crystal	space group	system	method	remark	result	experimental value
Lu4S4TeSe	C2/m	-	HISS+SOC	-	theoretical direct band gap 3.168 eV	-
rhombohedral LaGaO3	R-3c	-	HSE06	-	theoretical direct band gap 5.632 eV	LaGaO3 (Pnma): band gap = 4.4 eV
cinnabar HgTe	-	+1.2% shear strain between [11-20] and [0001]	r²SCAN0	-	theoretical direct band gap 2.209 eV	unstrained HgTe (F-43m): band gap = 0 eV (a semimetal, at an unstated temperature)
Hf3 Pt1 S3 Se5	P3m1	-	HSE06	-	theoretical direct band gap 1.681 eV	-
AgAlS2	P3m1	+3% biaxial strain in the (0001) plane, other dimensions held	HISS	-	theoretical direct band gap 3.459 eV	unstrained AgAlS2 (I-42d): band gap = 3.19 eV (single crystal, 300 K, thermoreflectance)
Ag2 Ba1 Sb2 Sr1	P-4m2	on the lattice of Na2BaSrSb2	DD-r²SCANH	-	theoretical direct band gap 0.891 eV	-
As4 In2 Mg1 Sn1	I-42m	+1% biaxial strain in the (001) plane	GW (G0W0 from HSE06)	-	theoretical direct band gap 0.930 eV	-
ordered In0.25Al0.75As	P-43m	-	MGGAC	-	theoretical direct band gap 2.333 eV	-
Cl6 Cs2 Rb1 Rh1	Fm-3m	-	HISS+SOC	-	theoretical direct band gap 4.359 eV	-
ordered Hf0.5Ti0.5O2	P2/c	-	HSEsol	-	theoretical direct band gap 4.420 eV	-
Au2 Ca5 O8	I4/mmm	-	HSE06	-	theoretical direct band gap 2.931 eV	-
ordered Si0.75Ge0.25O2	Pmmm	-	PBEsol	-	theoretical direct band gap 3.903 eV	-
A-type Y2O3	P-3m1	+3.6% shear strain between [0001] and [11-20]	HSE06	-	theoretical direct band gap 5.984 eV	unstrained Y2O3 (Ia-3): band gap = 5.6 eV (approximate value)
Cs1 H1 Sn1	Ama2	+0.75% shear strain between [010] and [100]	HSE06	-	theoretical direct band gap 1.130 eV; strain energy E_s 0.014 meV per atom; shear stress 0.020 GPa	-
Ge3 S5 Se1	Cm	-	HSE06	-	theoretical direct band gap 1.013 eV	-
Hf1 O2	Pca2_1	-	LDA	-	theoretical direct band gap 4.504 eV	Hf1 O2 (monoclinic, P21/c): smallest direct gap = 5.61 eV (powder, 300 K, diffuse reflectance)
Pb1 Se4 Sr3	Pmmm	-	r²SCAN	-	theoretical direct band gap 2.385 eV	-
Ag2 Mg1 S4 Si1	I-4	-	DD-RSH-CAM	-	theoretical direct band gap 3.717 eV	-
In1 S1	Pnnm	+1% biaxial strain in the (100) plane	r²SCAN	-	theoretical direct band gap 2.045 eV	unstrained In1 S1 (orthorhombic, Pnnm): smallest direct gap = 2.58 eV (single crystal, 10 K, optical absorption)
4H-ZnS	-	-1% uniaxial strain along [0001]	DD-r²SCANH	doubtful: the result may owe much to the strain of another method's geometry	theoretical direct band gap 3.789 eV	unstrained ZnS (4H, P63mc): band gap = 3.85 eV
Se3 Y2	C2/m	-3% biaxial strain in the (001) plane	PBEsol	-	theoretical direct band gap 1.515 eV	-
Cs1 H4 K1 Rb2	P4/mmm	-3% biaxial strain in the (001) plane	HSE06	-	theoretical direct band gap 3.156 eV; strain energy E_s 4.968 meV per atom; direction-averaged in-plane stress σ_ip (positive for tension) -1.021 GPa	-
Rb2NaLiZn2Se4	C222	-	HSE06	-	theoretical direct band gap 2.591 eV	-
Pb7 Sn1 Te8	P4/mmm	-	v2-sregTM	-	theoretical direct band gap 0.552 eV	-
Cd1 Mg2 P2	P3m1	on the lattice of Mg2ZnP2	GLLB-SC	-	theoretical direct band gap 2.446 eV	-
Ca1 O3 Ti1	Imma	-	evGW0@r²SCAN	-	theoretical direct band gap 4.380 eV	Ca1 O3 Ti1 (orthorhombic perovskite, Pnma): smallest direct gap = 3.5 eV (Gamma-Gamma, approximate)
La2 S3	R-3	on the lattice of Lu2S3	HSE06	-	theoretical direct band gap 3.117 eV	unstrained La2 S3 (γ, Th3P4-defect structure, I-43d): optical gap = 2.8 eV
Fe1 Nb2 O9 Sr3	P-3m1	-	MS0	-	theoretical direct band gap 1.773 eV	-
zincblende InSb	-	at 2 GPa	HSE06	-	theoretical direct band gap 0.574 eV	InSb (ZnS type, F-43m) at ambient pressure: band gap = 0.17 eV (298 K)
Mg2SiO4	P-3m1	+3.6% uniaxial strain along [11-20], other dimensions held	HSE06	-	theoretical direct band gap 6.419 eV	unstrained Mg2SiO4 (forsterite, Pnma): band gap = 7.8 eV
Al1 B3 N4	P-43m	at 8 GPa	PBEsol	-	theoretical direct band gap 3.429 eV	-
CsRb5Au2Br4	C2/m	-1.5% biaxial strain in the (001) plane	optB88-vdW	-	theoretical direct band gap 3.292 eV	-